{"formula": "B2 RhY", "case": "at 8 GPa", "xc": "PBE", "remark": "without LO-TO splitting", "top zone-centre optical mode [1/cm]": 158}
{"formula": "orthorhombic TaHf2TiSi4", "sg": "Pmmm, orthorhombic", "xc": "PET-OMat-S (machine-learned potential)", "softest optical mode frequency at q = 0 (negative if unstable) [1/cm]": -25.96}
{"formula": "tetragonal InYN2", "sg": "I4_1/amd, tetragonal", "xc": "LDA (VWN)", "theoretical direct gap Eg,dir [eV]": 1.414}
{"formula": "tetragonal MoLaKO4", "sg": "I4mm, tetragonal", "xc": "PBE", "lattice parameter along the a axis [Å]": 3.992, "lattice parameter c [Å]": 12.60, "mass density [g/cm3]": 5.588, "average nearest-neighbor distance [Å]": 2.128}
{"formula": "Si3C5", "case": "2D sheet", "xc": "PBE", "lattice parameter along the a axis [Å]": 3.017, "b-axis length [Å]": 5.204, "average nearest-neighbor distance [Å]": 1.592, "thickness between the outermost atoms [Å]": 3.208, "minimum first-shell coordination distance d_min of C [Å]": 1.373, "maximum first-shell C–neighbour separation r_max [Å]": 1.728}
{"formula": "MgZn2O3", "sg": "P-3m1", "case": "at 12 GPa", "xc": "PBE", "static dielectric constant ε0": 16}
{"formula": "monoclinic Ga3PAs2", "sg": "Cm, monoclinic", "case": "uniaxially strained by -1% along [010]", "xc": "GFN1-xTB (tight binding)", "E(ε) − E(0) [meV per atom]": 0.590, "uniaxial normal stress (compression negative) [GPa]": -0.846}
{"formula": "tetragonal Cu3NiRu", "sg": "I4mm, tetragonal", "case": "biaxial ε∥ = -2.4%, (110) plane", "xc": "r2SCAN", "N(E) within ~0.2 eV of EF [states/eV per atom]": 0.950, "E(ε) − E(0) [meV per atom]": 10.05, "average in-plane normal stress (+ tensile, − compressive) [GPa]": -5.763}
{"formula": "orthorhombic BiCuSCl2", "sg": "Cmcm, orthorhombic", "lab value": "volume = 21.81 Å³/atom (diffraction)", "xc": "r²SCAN+D3(BJ)", "atomic volume [Å³/atom]": 21}
{"formula": "Ga2SeS", "case": "sheet", "xc": "PBEsol+SOC", "remark": "doubtful", "VBM depth below vacuum [eV]": 6.0}
{"formula": "trigonal Al4GaInN6", "sg": "P3m1, trigonal", "case": "biaxial ε∥ = +0.8%, (11-20) plane", "xc": "PBEsol", "atomic volume [Å³/atom]": 12}
{"formula": "monoclinic PtTaSe4", "sg": "P2/m, monoclinic", "case": "at 2 GPa", "xc": "vdW-DF", "atomic volume [Å³/atom]": 24}
{"formula": "rhombohedral ordered Mg0.5Cd0.5Te", "sg": "R3m, rhombohedral", "xc": "SevenNet-l3i5 (machine-learned potential)", "atomic volume [Å³/atom]": 36}
{"formula": "InAgB2C2", "sg": "P-3m1", "xc": "PBEsol", "theoretical band gap Eg [eV]": 0.0}
{"formula": "monoclinic Ni3PtGe4", "sg": "Pm, monoclinic", "case": "biaxial ε∥ = +4.5%, (001) plane", "xc": "PBE", "Fermi-level density of states [states/eV per atom]": 0.306, "E(ε) − E(0) [meV per atom]": 32.16, "average in-plane normal stress (+ tensile, − compressive) [GPa]": 7.405}
{"formula": "hexagonal GaAs", "sg": "P6_3/mmc, hexagonal", "lab value": "GaAs (F-43m): formation enthalpy = -71 kJ/mol (298 K)", "xc": "LDA", "heat of formation [eV per atom]": 0.0}
{"formula": "PtPd2Ni3Si3", "sg": "Amm2", "case": "+1.6% biaxial strain in the (010) plane", "xc": "PBE", "N(E) within ~0.2 eV of EF [states/eV per atom]": 0.259, "E(ε) − E(0) [meV per atom]": 4.067, "average in-plane normal stress (+ tensile, − compressive) [GPa]": 3.147}
{"formula": "tetragonal FePt3", "sg": "P4/mmm, tetragonal", "case": "uniaxially strained by +1.6% along [100]", "lab value": "unstrained FePt3 (isoferroplatinum, Pm-3m): density = 18.41 g/cm³ (calculated from X-ray cell)", "xc": "LDA", "lattice parameter c [Å]": 3.781, "mass density [g/cm3]": 18.86, "average nearest-neighbor distance [Å]": 2.689, "minimum first-shell coordination distance d_min of Fe [Å]": 2.689, "maximum first-shell Fe–neighbour separation r_max [Å]": 2.732, "average Poisson strain [%]": -0.543}
{"formula": "trigonal MoTi2HfN4", "sg": "P3m1, trigonal", "case": "at 3 GPa", "xc": "PET-MAD-S 1.6 (machine-learned potential)", "atomic volume [Å³/atom]": 10}
{"formula": "tetragonal Ni2PdAu", "sg": "I-4m2, tetragonal", "xc": "LDA", "N(E) within ~0.2 eV of EF [states/eV per atom]": 1.624, "average electron speed at the Fermi level [10⁵ m/s]": 2.176, "spin polarization near the Fermi level [%]": -75.50, "maximum local spin moment [Bohr magnetons]": 0.610}
{"formula": "rhombohedral Al2Se2Te", "sg": "R3m, rhombohedral", "xc": "optB88-vdW", "heat of formation [eV per atom]": -0.7}
{"formula": "HgZnSiSe2S2", "sg": "P-4", "case": "+3% biaxial strain in the (110) plane", "xc": "PBEsol", "theoretical band gap Eg [eV]": 0.9}
{"formula": "trigonal MoTaS3Se", "sg": "P3m1, trigonal", "xc": "r²SCAN+D3(BJ)", "atomic volume [Å³/atom]": 19}
{"formula": "Ga8P7Sb", "sg": "Cm", "case": "+4.5% uniaxial strain along [010], other dimensions held", "xc": "HSE06@PBE", "theoretical direct gap Eg,dir [eV]": 0.881}
{"formula": "Mg3Cu2P2S", "sg": "P4/mmm", "xc": "r2SCAN", "atomic volume [Å³/atom]": 16}
{"formula": "trigonal Al2YGe2", "sg": "P-3m1, trigonal", "lab value": "volume = 20.52 Å³/atom (diffraction)", "xc": "revPBE", "atomic volume [Å³/atom]": 21}
{"formula": "Cs2LiIrC6N6", "sg": "Fm-3m", "case": "+3.6% biaxial strain in the (001) plane", "xc": "LDA", "conduction-band effective mass [m0]": 0.57}
{"formula": "tetragonal Cu2SiO4", "sg": "I4_1/amd, tetragonal", "case": "uniaxially strained by +0.75% along [001]", "xc": "MACE-MPA-0 (machine-learned potential)", "remark": "doubtful: it relaxed to a cell whose proportions differ from the given one's by over 8%", "atomic volume [Å³/atom]": 12}
{"formula": "orthorhombic Cu4CoIrMoW", "sg": "Amm2, orthorhombic", "case": "biaxial ε∥ = -0.5%, (001) plane", "xc": "r2SCAN", "atomic volume [Å³/atom]": 13}
{"formula": "monoclinic SnAgNaBaSe4", "sg": "C2, monoclinic", "case": "at 2 GPa", "xc": "PBEsol", "theoretical band gap Eg [eV]": 0.6}
{"formula": "cinnabar (HgS)", "case": "biaxial ε∥ = -2%, (0001) plane", "xc": "r2SCAN", "hole effective mass (harmonic mean over directions) [m0]": 1.361}
{"formula": "2H-SnS2", "sg": "P-3m1, trigonal", "case": "uniaxially strained by -2.4% along [1-100]", "lab value": "unstrained SnS2 (P-3m1): electronic permittivity = 5.7 (along c, infrared reflectivity)", "xc": "PBE+D3(BJ)", "softest optical mode frequency at q = 0 (negative if unstable) [1/cm]": 197.7, "⟨ε∞⟩": 8.017}